Computed values

mBEEF gives Ba₂MgCdAs₄ (I4̄m2) a calculated band gap of 0.00 eV.

r2SCAN gives Cs₂Cu₂ZrTe₄ (C222) (biaxially strained by -2.25% in the (001) plane, cell otherwise fixed) an energy relative to the unstrained cell of 7.015 meV/atom and a mean in-plane stress, positive in tension of -1.470 GPa.

r2SCAN predicts that Sr4Li4AsPBi2 (P-6m2) has an electron effective mass of 0.41 m_e.

r2SCAN+rVV10 gives Pd₂VMo₂Se₁₀ (P3̄m1) a magnetic moment of 0.08 μB/atom.

PBEsol predicts that SrYFe2O5 (P4/mmm) has a transverse speed of sound in a polycrystal of 3.589 km/s and an elastic Debye temperature of 527.4 K.

PBE0 gives LuTaS₄ (P2/c) a calculated band gap of 2.42 eV.

mBEEF predicts that FePtSi (P6₃/mmc) has a calculated band gap of 0.00 eV.

MS1 gives In₃BN₂As₂ (Cm) a density of states within about 0.2 eV of the Fermi level of 0.070 states/eV per atom.

PET-OMat-S (machine-learned potential) gives La₈Al₂Sb₂SeS₃ (C2/m) a volume of 29.9 Å³/atom.

r2SCAN+SOC gives RhNi2Cu2Al5 (P4mm) (+0.5% biaxial strain in the (001) plane) (remark: doubtful) an energy relative to the unstrained cell of 0.359 meV/atom.

When BaRuO3 (R-3m) is measured, the volume is 13.78 Å³/atom (diffraction). SevenNet-l3i5 (machine-learned potential) gives 3C-BaRuO₃ a volume of 13.4 Å³/atom.

r2SCAN predicts that NiMoF₆ (R3̄) has a volume of 12.6 Å³/atom.

LDA predicts that K₃Na₂AuO₂Te (P4̄m2) has a volume of 24.8 Å³/atom.

SevenNet-l3i5 (machine-learned potential) predicts that MnPt₂Co (I4/mmm) (remark: not the ground state) has a lowest optical phonon at the zone centre (negative if imaginary) of 74.04 cm⁻¹.

In experiments on unstrained In0.75Ga0.25As (alloy, F-43m), the band gap is 0.57 eV (12 K, band-to-band photoluminescence peak). r2SCAN gives In₃GaAs₄ (Amm2) (+4.5% equibiaxial strain in (001)) a calculated band gap of 0.00 eV.

r2SCANh gives InMnGaCl₆ (P312) (AFM, alternating (101̄1) planes) a magnetic moment of 0.00 μB/atom.